Computed values

GGA-PBE gives NbInPb2O6 (Pmm2) a directionally averaged hole effective mass (harmonic mean) of 0.690 m0.
PBEsol+D3 gives BaFCl (P4/nmm) a me* of 0.58 m0.
SevenNet-0 (machine-learned potential) predicts that AgGaSn2O6 (R3) has an elastic stiffness coefficient c44 of 32.70 GPa, a Poisson's ratio νH in the Hill approximation of 0.349, a polycrystalline longitudinal sound velocity of 5.401 km/s, a vt (polycrystal) of 2.601 km/s and a Debye temperature from elastic constants of 377.0 K.
GGA-PBE gives VNbO4 (I-4m2) (-2.25% uniaxial strain along [001]) a mean atomic volume of 12.2 Å³/atom.
GGA-PBEsol gives Mn2SeSO8 (Amm2) (no spin) an energy difference ΔE with respect to the ferromagnetically initialised state of 951.9 meV per Mn atom.
HSE06@PBE gives monoclinic HfO2 (+0.75% biaxial strain in the (001) plane) a calculated smallest valence-to-conduction band gap at the same k-point of 5.952 eV. In the lab, unstrained HfO2 (monoclinic, P21/c) shows a smallest direct gap of 5.61 eV (powder, 300 K, diffuse reflectance).
LAK predicts that rosiaite-type SrSb2O6 (-3.6% biaxial strain in the (0001) plane) has a strain energy Es of 38.24 meV/atom and an average in-plane stress (tensile positive) of -11.69 GPa.
GGA-PBEsol predicts that α-Li3N (-1% biaxial strain in the (0001) plane) has a unit cell dimension a of 3.573 angstrom, a cell parameter along the c axis of 3.853 angstrom, a ρ_calc of 1.358 g/cm^3, a mean NN distance of 1.995 angstrom, a minimum first-shell coordination distance d_min of Li of 1.926 angstrom and a maximum first-shell Li–neighbour separation r_max of 2.063 angstrom. Measurements on unstrained Li3N (alpha, hexagonal, P6/mmm) find a = 3.651, c = 3.872 Å (300 K, powder XRD). Measurements on unstrained Li3N (hexagonal, P6/mmm) find a density of 1.27 g/cm³ (298 K).